First-principles data

Formula  Space group  System  Method  Remark  Result  measured
AuCu3Sn4  P2/m  at 1.5 GPa  DFT-PBE  -  density of states within about 0.2 eV of the Fermi level 0.339 states/eV per atom  -
Mn2NiO3  P-3m1  -  DFT-PBEsol  -  density of states within about 0.2 eV of the Fermi level 1.036 states/eV per atom; spin polarisation near the Fermi level -31.12 %; largest spin moment on one atom 4.162 μB  -
Zn3CSe  P3m1  -  DFT-PBE  -  density of states within about 0.2 eV of the Fermi level 0.081 states/eV per atom  -
Ag3Sb  Pmmn  -  DFT-PBE  -  density of states within about 0.2 eV of the Fermi level 0.226 states/eV per atom  -
face-centered cubic aluminum  -  -  DFT (LDA)  -  density of states within about 0.2 eV of the Fermi level 0.408 states/eV per atom  -
Zr4TiN5  C2/m  +3% biaxial strain in the (001) plane, other dimensions held  DFT-PBEsol  -  density of states within about 0.2 eV of the Fermi level 0.407 states/eV per atom  -
Cs3NbAl2B3  P-62m  -  DFT-PBE  -  density of states within about 0.2 eV of the Fermi level 1.020 states/eV per atom  -
Ta2Nb3C5  R-3m  -0.5% biaxial strain in the (0001) plane  DFT (LDA)  -  density of states within about 0.2 eV of the Fermi level 0.366 states/eV per atom  -
LaMnZn2  P4/mmm  -1% uniaxial strain along [100]  DFT-PBE  -  density of states within about 0.2 eV of the Fermi level 0.767 states/eV per atom; spin polarisation near the Fermi level -8.82 %; largest spin moment on one atom 3.344 μB  -
CoNiCu2  R-3m  -  DFT (LDA)  -  density of states within about 0.2 eV of the Fermi level 1.031 states/eV per atom; mean Fermi velocity 2.854 10⁵ m/s; spin polarisation near the Fermi level -51.28 %; largest spin moment on one atom 1.445 μB  -
hcp rhenium  P6_3/mmc  +1.5% biaxial strain in the (0001) plane  DFT-PBEsol  -  density of states within about 0.2 eV of the Fermi level 0.863 states/eV per atom; energy relative to the unstrained cell 14.86 meV/atom; mean in-plane stress, positive in tension 10.30 GPa  -
hafnium nitride  Fm-3m  on the lattice of NbN  DFT-PBEsol  -  density of states within about 0.2 eV of the Fermi level 0.271 states/eV per atom; mean Fermi velocity 11.93 10⁵ m/s  -
Ti2IrRuSi4  Pm  -  r2SCAN+rVV10  -  density of states within about 0.2 eV of the Fermi level 0.553 states/eV per atom  -
IrPdNi2Si4  Pm  -  DFT-PBE  -  density of states within about 0.2 eV of the Fermi level 0.278 states/eV per atom  -
alpha-tantalum  -  -  DFT-PBE  -  density of states within about 0.2 eV of the Fermi level 1.342 states/eV per atom; mean Fermi velocity 5.907 10⁵ m/s; shear modulus (Hill average) 68.97 GPa; Young's modulus (Hill average) 185.1 GPa; elastic constant C11 267.9 GPa; elastic constant C12 158.4 GPa  shear modulus 69.2 GPa (bcc, polycrystal, 298 K), Young's modulus 190 GPa (bcc, 293 K), C11 267 GPa (single crystal, 300 K), C12 161 GPa (single crystal, 300 K)
AuIn  P4/mmm  +1% uniaxial strain along [001]  DFT-PBE  -  density of states within about 0.2 eV of the Fermi level 0.320 states/eV per atom; mean Fermi velocity 11.41 10⁵ m/s; energy relative to the unstrained cell 0.536 meV/atom; uniaxial stress, positive in tension 0.890 GPa  -
Ni2GeSi  Pmc2_1  +3% uniaxial strain along [100]  DFT-PBE  -  density of states within about 0.2 eV of the Fermi level 0.257 states/eV per atom  -
Ba2ZrRuO6  Fm-3m  -  DFT-r2SCAN  -  density of states within about 0.2 eV of the Fermi level 0.271 states/eV per atom; spin polarisation near the Fermi level -100 %; largest spin moment on one atom 1.480 μB  -
LiAgGa2Si2  P-3m1  -  DFT-PBEsol  -  density of states within about 0.2 eV of the Fermi level 0.235 states/eV per atom  -
AgBiSe2  P4/mmm  -  revPBE+D3(BJ)  -  density of states within about 0.2 eV of the Fermi level 0.270 states/eV per atom  -
CaPd2As2  I4/mmm  -  revPBE  -  density of states within about 0.2 eV of the Fermi level 0.398 states/eV per atom  -
SnWS4  P2/m  at 4 GPa  vdW-DF-C09  -  density of states within about 0.2 eV of the Fermi level 0.301 states/eV per atom  -
VPtTe4  P2/m  +6.75% shear strain between [100] and [010]  r2SCAN+rVV10  -  density of states within about 0.2 eV of the Fermi level 0.430 states/eV per atom; spin polarisation near the Fermi level 25.11 %; largest spin moment on one atom 1.863 μB  -
CsCl-type RuGa  -  -  RPBE  -  density of states within about 0.2 eV of the Fermi level 0.941 states/eV per atom; mean Fermi velocity 4.620 10⁵ m/s  -
TaRuCoPt  P4mm  -  DFT-PBEsol  -  density of states within about 0.2 eV of the Fermi level 1.033 states/eV per atom; mean Fermi velocity 2.289 10⁵ m/s  -
Ca2ZrRuO6  P4/mmm  -  DFT-PBEsol  not the ground state  density of states within about 0.2 eV of the Fermi level 0.427 states/eV per atom; spin polarisation near the Fermi level 5.71 %  -
Ga3NPAs  P3m1  -  DFT-PBEsol  -  density of states within about 0.2 eV of the Fermi level 0.088 states/eV per atom  -
IrNiSi  F-43m  on the lattice of CoNiSi  DFT-r2SCAN  -  density of states within about 0.2 eV of the Fermi level 0.649 states/eV per atom; mean Fermi velocity 4.245 10⁵ m/s; elastic constant C11 351.0 GPa; elastic constant C12 319.4 GPa; elastic constant C44 -33.24 GPa; largest spin moment on one atom 0.000 μB  -
Hf2Ti2CN3  R-3m  +3% uniaxial strain along [0001]  DFT-PBE  -  density of states within about 0.2 eV of the Fermi level 0.347 states/eV per atom; energy relative to the unstrained cell 11.88 meV/atom; uniaxial stress, positive in tension 11.57 GPa  -
NbWTe4  -  sheet, +3% uniaxial strain along a shortest lattice vector  PW91  doubtful: the average over energy may be far from the value at the Fermi level itself, and can even change the other way  density of states within about 0.2 eV of the Fermi level 0.676 states/eV per atom  -
niccolite (nickel arsenide)  -  +2% biaxial strain in the (10-10) plane, other dimensions held  DFT-PBE  -  density of states within about 0.2 eV of the Fermi level 0.593 states/eV per atom; mean Fermi velocity 5.281 10⁵ m/s; energy relative to the unstrained cell 9.690 meV/atom; mean in-plane stress, positive in tension 5.174 GPa  -
NiPt  P-6m2  +2.4% uniaxial strain along [0001]  vdW-DF-C09  -  density of states within about 0.2 eV of the Fermi level 1.816 states/eV per atom; mean Fermi velocity 2.452 10⁵ m/s; spin polarisation near the Fermi level -76.25 %; largest spin moment on one atom 0.801 μB; uniaxial stress, positive in tension 6.335 GPa  unstrained Ni0.5Pt0.5 (alloy, Fm-3m): ordered moment 0.28 μB (for Ni, magnetic diffuse neutron scattering)